Calculated properties

1. tetragonal Ti2WZrC4 (I-4m2): PBEsol average volume per atom 11 Å^3/atom
2. rhombohedral Al4C3 (R-3m), uniaxial [0001] strain of +2.4%: LDA average volume per atom 11 Å^3/atom; vs experiment: unstrained Al4C3 (R-3m): volume 11.42 Å³/atom (diffraction)
3. Hg4SeS3 (P-43m): PET-OMAD-S (machine-learned potential) VRH shear modulus G 14.09 GPa, modulus of elasticity (Hill average) 38.96 GPa, max. Γ phonon freq. (computed cell) 258.6 cm-1, E_mix (ref. HgS and HgSe, both F-43m) 3.535 meV/atom, polycrystalline Poisson's ratio ν (Hill average) 0.383, longitudinal wave speed cL in a polycrystal 3.094 km s⁻¹
4. cubic NiHfSi (F-43m), under 8 GPa pressure: GW (G₀W₀@PBE) calculated minimum direct energy gap 1.900 eV